YAlO3 [Imma] by DFT-r2SCAN => V/N 10 Å^3/atom; vs lab value: YAlO3 (P63/mmc): volume 12.34 Å³/atom (diffraction)
C$_8$PbSi$_7$ [P$\bar{4}$m2] by GFN1-xTB (tight binding) => V/N 12 Å^3/atom
Al$_4$Cu$_2$Rh [R$\bar{3}$m] by SevenNet-l3i5 (machine-learned potential) => V/N 15 Å^3/atom
Si$_2$Ti$_2$V [P4/mbm] by DFT-r2SCAN => V/N 14 Å^3/atom